Calculated properties

LDA run on InS (space group Pnnm), Te substituting for In, 6.25% Te finished: theoretical max. energy gap near EF = 0.804 eV, theoretical electronic gap between occupied and empty levels = 0.000 eV; vs measured: undoped InS (orthorhombic, Pnnm): band gap = 1.9 eV
HSE12 run on CrIn₂SbO₈ (space group Cmmm) finished: theoretical max. energy gap near EF = 1.787 eV, theoretical electronic gap between occupied and empty levels = 1.787 eV, highest spin magnetic moment among all atomic sites = 1.361 Bohr magnetons
DD-RSH-CAM run on MgB7 (space group C2/m), Sr substituting for Mg (2-fold site), 1 in 8 finished: theoretical max. energy gap near EF = 2.080 eV, theoretical electronic gap between occupied and empty levels = 2.080 eV; vs measured: undoped MgB7 (Imma): band gap = 1.9 eV (single crystal, UV-vis spectroscopy)
DSH run on MgSeO₄ (magnesium selenate) (space group Pnma), Au_Mg defect, 1 in every 8 substituted finished: theoretical max. energy gap near EF = 5.499 eV, theoretical electronic gap between occupied and empty levels = 5.499 eV, total spin moment ms of the cell = 1 Bohr magnetons, highest spin magnetic moment among all atomic sites = 0.669 Bohr magnetons
HSE06 run on ordered Ba₀.₂₅Sr₀.₇₅S (space group P4/mmm), neutral V_Sr defect (site 2 of 2), periodic cell with 32 atoms finished: theoretical max. energy gap near EF = 3.125 eV, theoretical electronic gap between occupied and empty levels = 0.000 eV, total spin moment ms of the cell = 2 Bohr magnetons, highest spin magnetic moment among all atomic sites = 0.387 Bohr magnetons
DD-r2SCANH+SOC run on RbGaH₂ (space group Pnma) finished: theoretical max. energy gap near EF = 2.740 eV, theoretical electronic gap between occupied and empty levels = 2.740 eV
HSE06 run on AlNbO4 (space group P2), Ta substituting for Nb (site 2 of 2), 16.7% Ta finished: theoretical max. energy gap near EF = 4.806 eV, theoretical electronic gap between occupied and empty levels = 4.806 eV
evGW0@r2SCAN run on gray elemental selenium finished: theoretical max. energy gap near EF = 1.318 eV, theoretical electronic gap between occupied and empty levels = 1.318 eV; vs measured: band gap = 1.8 eV (298 K)
HSE06 run on Li₄CuCl₅ (space group R3m) finished: theoretical max. energy gap near EF = 3.716 eV, theoretical electronic gap between occupied and empty levels = 3.716 eV
HISS run on Mg₇BeC₁₆ (space group Immm), intermediate pair finished: theoretical max. energy gap near EF = 4.196 eV, theoretical electronic gap between occupied and empty levels = 4.196 eV
HSE06 run on Si₂CN₄ (space group Pc), Ni_Si defect, 1 in every 8 substituted (remark: doubtful: the cell isn't fully relaxed) finished: theoretical max. energy gap near EF = 2.683 eV, theoretical electronic gap between occupied and empty levels = 0.809 eV, total spin moment ms of the cell = 4 Bohr magnetons, highest spin magnetic moment among all atomic sites = 1.943 Bohr magnetons
r2SCAN+rVV10 run on Mn2SnS6 (space group C2/m), neutral Mn interstitial, 27-atom cell (remark: doubtful: the moment doesn't fit the electron count, so bands are partly filled on this k-mesh) finished: theoretical max. energy gap near EF = 0.218 eV, theoretical electronic gap between occupied and empty levels = 0.000 eV
HSE06 run on ordered CdSnAs₁.₅Sb₀.₅ (space group C2), neutral V_Sn defect, periodic cell with 32 atoms finished: theoretical max. energy gap near EF = 0.348 eV, theoretical electronic gap between occupied and empty levels = 0.348 eV
HSE06 run on ordered In₀.₁Al₀.₉Sb (space group P1), Mg_Al defect (site 9 of 9), 1 in every 18 substituted finished: theoretical max. energy gap near EF = 1.488 eV, theoretical electronic gap between occupied and empty levels = 0.000 eV
HSE06+D3 run on GaS (gallium monosulfide) (space group R-3m) finished: theoretical max. energy gap near EF = 2.579 eV, theoretical electronic gap between occupied and empty levels = 2.579 eV; vs measured: GaS (3-layer polytype, R-3m): band gap = 2.55 eV (film, room-temperature photoluminescence)
r2SCAN+D3(BJ) run on Y₃InO₆ (space group R-3) finished: theoretical max. energy gap near EF = 4.276 eV, theoretical electronic gap between occupied and empty levels = 4.276 eV; vs measured: Y1.5In0.5O3 (alloy, Ia-3): band gap = 4.7 eV (film, UV-vis transmission)